| Crystal | Space group | System | experiment | Functional | Remark | Result |
|---|---|---|---|---|---|---|
| InGaN2 | R3m, #160 | - | - | PBE | - | lattice parameter along the a axis 3.394 Å; c-axis length 16.73 Å; volumetric mass density 6.343 g/cm3; mean nearest-neighbour (NN) spacing 2.016 Å |
| HgZnCl4 | - | sheet | - | PBE | - | ionization energy 7.52 eV |
| MgSnSeTe | P-6m2, #187 | - | - | r2SCAN+D3(BJ) | - | volumetric mass density 4.100 g/cm3; mean nearest-neighbour (NN) spacing 2.724 Å; lattice parameter along the a axis 4.465 Å; c-axis length 16.40 Å; average of the 3 shortest interatomic distances from the Mg site 2.691 Å |
| CaZrO2F2 | R3m, #160 | - | - | SevenNet-0 (machine-learned potential) | without LO-TO splitting | highest optical phonon frequency at Γ 658 1/cm |
| RhAl3 | Pm-3m, #221 | - | - | PET-OMat-S (machine-learned potential) | - | formation energy from the elements -0.50 eV atom⁻¹ |
| Hf3TiGe4 | Cmmm | - | - | PBEsol | - | DOS within ~0.2 eV of EF 0.277 states/eV per atom |
| Zn2SnSiO6 | R3 | - | - | MACE-MPA-0 (machine-learned potential) | - | volume per atom 10.6 Å3/atom |
| half-Heusler LuAuSn | - | at 2 gigapascals | LuAuSn (F-43m) at ambient pressure: volume 23.58 Å³/atom (diffraction) | PBEsol | - | volume per atom 23.1 Å3/atom |
| C-type Lu2Si2O7 | - | (010) plane strained biaxially by +1% | - | PBEsol | - | first-shell Si bond distance (max.) 1.645 Å; ε⊥ (normal to the (010) plane) -1.052 % |
| Ga3AlIn2N6 | P31m, #157 | uniaxially strained by -3% along [1-100] | - | r2SCAN | - | lattice parameter along the a axis 5.586 Å; c-axis length 5.360 Å; volumetric mass density 6.182 g/cm3; mean nearest-neighbour (NN) spacing 1.939 Å; shortest Ga nearest-neighbour distance 1.935 Å; first-shell Ga bond distance (max.) 2.007 Å |
| SnGeSi2O8 | Imm2, #44 | (001) plane strained biaxially by +2% | - | PBEsol | - | effective mass of electrons 0.30 m_0 |
| zinc-blende ZnS | F-43m, #216 | - | - | MACE-MPA-0 (machine-learned potential) | - | relative energy E_rel (reference: P63mc structure) -1.24 meV per atom |
| Heusler Co2MnSi | Fm-3m | +4.5% shear strain between [110] and [001] | - | PBEsol | - | mean nearest-neighbour (NN) spacing 2.352 Å; shortest Si nearest-neighbour distance 2.347 Å; first-shell Si bond distance (max.) 2.468 Å |
| YInGa2O6 | P-3m1, #164 | - | - | SevenNet-l3i5+D3(BJ) (machine-learned potential) | - | volume per atom 12.2 Å3/atom |
| Ga3AlAs4 | R3m, #160 | uniaxially strained by +3% along [1-100] | - | PBEsol | - | volume per atom 23.1 Å3/atom |
| TaNbMo4P6 | Cm, #8 | - | - | PBE | doubtful: the average over energy may be far from the value at the Fermi level itself, and can even change the other way | DOS within ~0.4 eV of EF 0.446 states/eV per atom |